Simulation summary

Crystal; Symmetry; Case; Method; Remark; Result; observed
NaBa₂Al₂H₁₁; I4/mmm; -; derived from the RPA on formation and cohesion (on r2SCAN's orbitals); -; random-phase approximation (RPA) formation energy E_f normalized per H atom -0.564 eV; -
Y6Ga2N; Fm-3m; (100) surface; GGA-PBEsol; -; surface energy γ 1.08 J/m^2; -
ZrTi₂Ni(111); Cmcm; treated as non-magnetic; r²SCAN; -; surface energy γ 2.18 J/m^2; -
Ti₃Zn₂; I4/mmm; -; the RPA on formation and cohesion (on r2SCAN's orbitals); from hcp Ti; formation energy E_f at the RPA level -0.16 eV atom⁻¹; -
V₄Mn₃Os(111); Pmmm; -; r²SCAN; -; electron work function 4.26 eV; -
anti-Ruddlesden-Popper Ca₄P₂O; -; -; the RPA on formation and cohesion (on r2SCAN's orbitals); -; "atomisation energy per atom within the random phase approximation (RPA) 4.05 eV atom⁻¹; formation energy E_f at the RPA level -1.85 eV atom⁻¹"; -
La₄BiTe₃(100); I4/mmm; -; r²SCAN; -; electron work function 2.86 eV; -
Hf3Bi2Sb; Cmcm; -; optB86b-vdW; -; formation energy -0.34 eV atom⁻¹; -
Li5PS; P63/mmc; -; r²SCAN; -; cell volume per atom 15.1 Å³/atom; -
Ti₆PtGa(111); Pm3̄; -; r²SCAN; -; surface energy γ 2.07 J/m^2; -
La₅Cu₆; Cmmm; -; r2SCAN+DMFT at 600 K with a fixed double counting, paramagnetic; -; "charge gap of the paramagnetic DMFT solution 0.0 eV; correlation-induced mass enhancement calculated with DMFT 1.00; Sommerfeld coefficient γ per formula unit from DMFT 25.0 mJ/(mol K²); highest DMFT-calculated instantaneous local moment along the quantization axis 0.37 μB; max. long-lived local moment m_z (DMFT, PM phase) 0.01 μB"; -
TbTi4N6; Cmcm; -; r²SCAN; -; "shear modulus of elasticity 159 GPa; Young's modulus E 391 GPa"; -
antifluorite Na2Se; Fm-3m; -; r2SCAN+rVV10; -; "calculated density 2.70 g/cm³; decomposition energy (negative if stable) -229 meV atom⁻¹; E_coh 2.91 eV atom⁻¹"; density = 2.62 g/cm³ (298 K), cohesive energy = 2.72 eV per atom (heats of formation)
caesium antimony bromide; P3̄m1; -; diffusion Monte Carlo on cohesion (with LDA's fixed nodes, against r2SCAN+rVV10); -; change in cohesive energy on going from DFT to diffusion QMC -0.07 eV atom⁻¹; -
Li₄ScF₇; P1̄; -; r²SCAN; -; magnetic moment 0.00 μ_B/atom; -
BaSn3S4; Pm; (11-1) surface; r2SCAN+rVV10; -; surface energy γ 0.43 J/m^2; -
Ti₆C₅; C2/m; -; r²SCAN; -; cell volume per atom 11.1 Å³/atom; -
Bi3FeO7; P21; -; r2SCAN+U; -; bulk modulus 102 GPa; -
Zr₂ZnC; Cmcm; -; r²SCAN; -; "shear modulus of elasticity 65 GPa; Young's modulus E 167 GPa"; -
Be₂TeSe; I4̄2d; -; AFQMC on cohesion (against r2SCAN+rVV10); -; cohesive energy correction ΔE_coh from AFQMC -0.16 eV atom⁻¹; -
NaBiSe₂; R3̄m; -; HSE06; -; calculated E_g (direct) 1.83 eV; -
Cs₂Li₂SiO₄; P1̄; -; r²SCAN; -; magnetic moment 0.00 μ_B/atom; -
Zn₅Se₄S; R3m; -; r2SCAN+rVV10; -; calculated E_g (direct) 1.90 eV; ZnS0.2Se0.8 (P63mc): band gap = 2.84 eV (nanostructure, UV-vis absorption edge)
Ti5ON4; Immm; (001) surface; r²SCAN; -; surface energy γ 1.83 J/m^2; -